r2SCAN+rVV10 predicts that VInTe$_3$ in Pc (remark: the magnetic order is undecided) has a largest atomic moment of 2.55 μB, a magnetisation of 0.00 T, a size of the spin polarisation at Fermi level of 100 % and a lead of parallel spins over the best other order of -19 meV per magnetic atom.
r2SCAN+U gives MoMn$_2$MgO$_6$ in Pna2$_1$ a largest atomic moment of 4.11 μB and a lead of parallel spins over the best other order of -27 meV per magnetic atom.
r2SCAN+rVV10 gives Co3Ag3Sb4 in P3 a largest atomic moment of 0.75 μB, a magnetisation of 0.00 T and a size of the spin polarisation at Fermi level of 1 %.
r2SCAN+rVV10 gives PdV$_3$Sb$_3$ in P$\bar{1}$ a largest atomic moment of 1.95 μB, a magnetisation of 0.00 T and a size of the spin polarisation at Fermi level of 0.00 %.
r²SCAN gives thortveitite-type ytterbium pyrosilicate (remark: the magnetic order is undecided) a largest atomic moment of 0.95 μB and a magnetisation of 0.00 T.
r2SCAN+U gives Cr$_2$LiO$_4$ in Fd$\bar{3}$m a largest atomic moment of 2.18 μB, a magnetisation of 0.84 T, a size of the spin polarisation at Fermi level of 100 % and a lead of parallel spins over the best other order of 7 meV per magnetic atom.
r²SCAN gives NaMn3CrTe5 in Ama2 a largest atomic moment of 4.36 μB, a magnetisation of 0.00 T and a lead of parallel spins over the best other order of -53 meV per magnetic atom.
r²SCAN gives NiRbO$_2$ in I$\bar{4}$2d a largest atomic moment of 1.64 μB, a magnetisation of 0.00 T and a lead of parallel spins over the best other order of -237 meV per magnetic atom.
r²SCAN gives CrScFeYN$_4$ in Cm a largest atomic moment of 3.29 μB, a magnetisation of 0.00 T and a lead of parallel spins over the best other order of -139.6 meV per magnetic atom.
r2SCAN+U+rVV10 gives FeTl$_3$I$_5$ in Pmma a largest atomic moment of 3.58 μB, a magnetisation of 0.00 T and a lead of parallel spins over the best other order of -14 meV per magnetic atom.
r2SCAN+U predicts that Mg3V2O5 in R-3m has a largest atomic moment of 2.16 μB and a lead of parallel spins over the best other order of -310 meV per magnetic atom.
r2SCAN+U gives ScCoCuF$_7$ in P2$_1$/c a largest atomic moment of 2.64 μB, a magnetisation of 0.00 T and a lead of parallel spins over the best other order of -18 meV per magnetic atom.
r²SCAN predicts that FeSrAsO in Cmc2$_1$ has a largest atomic moment of 3.26 μB, a magnetisation of 0.00 T and a lead of parallel spins over the best other order of -447 meV per magnetic atom.
r2SCAN+U+rVV10 predicts that VI$_3$ (vanadium(III) iodide) in P6$_3$/mcm (remark: the magnetic order is undecided) has a largest atomic moment of 2.01 μB, a magnetisation of 0.00 T and a lead of parallel spins over the best other order of -1 meV per magnetic atom. In experiments on VI3 (R-3), the saturation moment per atom is 0.3 μB (magnetization).
r2SCAN+U predicts that Ni3VO5 in P-1 has a largest atomic moment of 1.68 μB, a magnetisation of 0.13 T and a lead of parallel spins over the best other order of -52 meV per magnetic atom.
r²SCAN predicts that AlMnTi$_2$ in F$\bar{4}$3m has a largest atomic moment of 3.46 μB, a magnetisation of 0.00 T and a size of the spin polarisation at Fermi level of 68 %.